First-principles data

r2SCAN+rVV10 gives orthorhombic Y3CuAs2O2 in Pnma an E_f of -2.37 eV atom⁻¹. DFT-r2SCAN gives monoclinic Au2Sn in C2/m (spin-restricted) an E_f of -0.07 eV atom⁻¹. r2SCAN+rVV10 predicts that Lu2SnO4 in Immm has an E_f of -3.02 eV atom⁻¹. DFT-r2SCAN gives monoclinic Mo4Ir5Ge in P21 an E_f of -0.29 eV atom⁻¹. DFT-r2SCAN gives ZnW2O5 in Pbca an E_f of -1.95 eV atom⁻¹. DFT-r2SCAN gives triclinic Sc2ZrO5 in P-1 an E_f of -3.79 eV atom⁻¹. r2SCAN+rVV10 predicts that SrLuAgTe3 in Cmcm has an E_f of -1.35 eV atom⁻¹. DFT-r2SCAN predicts that tetragonal ThCo2Si2 in I4/mmm (spin-restricted) has an E_f of -0.70 eV atom⁻¹. r2SCAN+rVV10 gives monoclinic BiCu(CO3)2 in P21/c an E_f of -1.24 eV atom⁻¹. When ZrS3 (P21/m) is measured, the formation enthalpy is -619.8 kJ/mol (powder, assessed value from Chemical Thermodynamics of Zirconium). r2SCAN+rVV10 gives monoclinic ZrS3 in P21/m an E_f of -1.44 eV atom⁻¹. DFT-r2SCAN gives trigonal Cr5Ge in P-3m1 an E_f of 0.03 eV atom⁻¹. DFT-r2SCAN gives PtSO4 in Im-3m an E_f of -0.86 eV atom⁻¹. r2SCAN+rVV10 predicts that Li3PbTe in R-3m has an E_f of -0.77 eV atom⁻¹. DFT-r2SCAN gives monoclinic HfTa2Sn3 in C2/m an E_f of -0.18 eV atom⁻¹. DFT-r2SCAN predicts that orthorhombic SrInRuO5 in Fddd has an E_f of -1.89 eV atom⁻¹. DFT-r2SCAN predicts that Nb3C in Pmn21 has an E_f of -0.42 eV atom⁻¹. DFT-r2SCAN gives monoclinic CuZr2O5 in C2 an E_f of -2.94 eV atom⁻¹. DFT-r2SCAN gives tetragonal Ti2FeN in P4/nmm an E_f of -1.08 eV atom⁻¹. r2SCAN+U predicts that tetragonal Cr2NbO6 in P-421m has an E_f of -2.51 eV atom⁻¹. r2SCAN+rVV10 predicts that monoclinic GeV2O7 in P21/c has an E_f of -2.30 eV atom⁻¹. DFT-r2SCAN predicts that tetragonal TiIn2C in P4/nmm has an E_f of -0.47 eV atom⁻¹. DFT-r2SCAN gives hexagonal Mn3Rh3Si2B in P-62m an E_f of -0.60 eV atom⁻¹. DFT-r2SCAN gives trigonal YMgAuO3 in P3m1 an E_f of -2.56 eV atom⁻¹. DFT-r2SCAN gives orthorhombic AgAlTi2O6 in Pbam an E_f of -2.77 eV atom⁻¹. DFT-r2SCAN gives monoclinic CuSc2O4 in P21/c an E_f of -2.91 eV atom⁻¹. DFT-r2SCAN gives orthorhombic HfNbSi2 in Pmc21 an E_f of -0.72 eV atom⁻¹. DFT-r2SCAN gives orthorhombic Ca3Zn2O5 in Pmn21 an E_f of -2.56 eV atom⁻¹. r2SCAN+rVV10 gives trigonal Ta3Bi5 in P-3m1 an E_f of 0.04 eV atom⁻¹. r2SCAN+U+rVV10 predicts that FeSeF7 in R-3m has an E_f of -2.03 eV atom⁻¹. DFT-r2SCAN gives CoNi6Ga in P4/mmm an E_f of -0.13 eV atom⁻¹. r2SCAN+rVV10 gives monoclinic Nb2Sb2O7 in C2/c (spin-restricted) an E_f of -2.26 eV atom⁻¹. DFT-r2SCAN predicts that orthorhombic TiGe5 in Pmma has an E_f of 0.06 eV atom⁻¹.